DFT results

compound & symmetry & case & expt. & theory & compression modulus [GPa] \\
\hline
PI3 & P63 & - & - & SevenNet-l3i5+D3(BJ) (machine-learned potential) & 10 \\
ordered Sn0.25Si0.75 & P-4m2 & cell parameters taken from GeSi3 & - & DFT-PBEsol & 123 \\
Nb & - & P = 2 GPa & Nb (bcc, Im-3m) at ambient pressure: bulk modulus 170 GPa & DFT-r2SCAN & 187 \\
Pb2SnHfO6 & P4/mmm & - & - & MACE-MPA-0 (machine-learned potential) & 158 \\
wurtzite InAs & P63mc & - & InAs (zincblende, F-43m): bulk modulus 60 GPa & PBE+D3 & 53 \\
perovskite BaSnO3 & - & initial structure: P4mm & bulk modulus 145.8 GPa (polycrystal, 95% dense, ultrasonic pulse-echo) & DFT-PBEsol & 149 \\
SnSi2Ge3 & I-4m2 & - & - & MACE-MPA-0 (machine-learned potential) & 64 \\
La3PbC & Pm-3m & - & - & DFT-PBEsol & 65 \\
ScAsO4 & I-4 & - & - & SevenNet-l3i5 (machine-learned potential) & 20 \\
PbHgTe2 & R-3m & - & - & PET-MAD-S 1.6 (machine-learned potential) & 44 \\
Fe2Co3Pt & Cmmm & - & - & EAM (force field) & 226 \\
Y2InN3 & I4/mmm & - & - & DFT-PBEsol & 168 \\
GaB2N2P & P3m1 & - & - & DFT-PBEsol & 209 \\
Hf3SSe5 & P3m1 & - & - & PBE+D3(BJ) & 38 \\
Co2NiRh2CuAl6 & Pmm2 & - & - & MACE-MPA-0 (machine-learned potential) & 180 \\
Ti2MoC2Si & P63mc & - & - & PET-MAD-S 1.6 (machine-learned potential) & 187 \\
TiIrCoAl & P4mm & - & - & SevenNet-0 (machine-learned potential) & 213 \\
ZnGeN2 & R3m & - & - & PBE+D3(BJ) & 156 \\
Pt & Fm-3m & - & bulk modulus 278.3 GPa (298 K, isothermal) & DFT (LDA) & 311 \\
ordered Cd0.25Zn0.75S & P-43m & - & - & DFT-PBEsol & 74 \\
Ag2MgHfSe4 & P-3m1 & - & - & PET-OMat-S (machine-learned potential) & 45 \\
CdZnSnGeO6 & R3 & - & - & SevenNet-l3i5 (machine-learned potential) & 143 \\
Mn2CoPdGe2 & P-6m2 & - & - & MACE-MPA-0 (machine-learned potential) & 131 \\
SrAl2NbO6 & P-3m1 & - & - & MACE-MPA-0 (machine-learned potential) & 143 \\